Task: estimate the SevenNet-l3i5 (machine-learned potential) result for Nb2WCo5Ni4 (Pmm2) (remark: without LO-TO splitting).
Answer: top zone-centre optical mode 267 1/cm

Q: What does SevenNet-l3i5 (machine-learned potential) give for LaBi2 (Pnma) (remark: without LO-TO splitting)?
A: The top zone-centre optical mode is 104 1/cm.

Q: What does PET-OMat-S (machine-learned potential) give for Sn1 Ta2 Te4 (No. 44) (remark: without LO-TO splitting)?
A: The top zone-centre optical mode is 208 1/cm.

Q: What does PET-MAD-S 1.6 (machine-learned potential) give for galena (lead sulphide) (No. 225) (+0.5% biaxial strain in the (110) plane) (remark: without LO-TO splitting)?
A: The top zone-centre optical mode is 75 1/cm.
In experiments on unstrained PbS (Fm-3m), the highest zone-centre phonon is 65 cm⁻¹ (at 300 K).

Task: estimate the BEEF-vdW result for N1 Pd1 V3 (No. 221) (remark: without LO-TO splitting).
Answer: top zone-centre optical mode 699 1/cm

Q: What does DFT-r2SCAN give for Al1 Na1 Se4 Zn2 (No. 121) (remark: without LO-TO splitting)?
A: The top zone-centre optical mode is 361 1/cm.

Q: What does DFT-PBEsol give for O2 Pd1 Tl2 (No. 71) (remark: without LO-TO splitting)?
A: The top zone-centre optical mode is 451 1/cm.

Task: estimate the DFT-r2SCAN result for Sn1 U1 (No. 166) (remark: doubtful; without LO-TO splitting).
Answer: top zone-centre optical mode 148 1/cm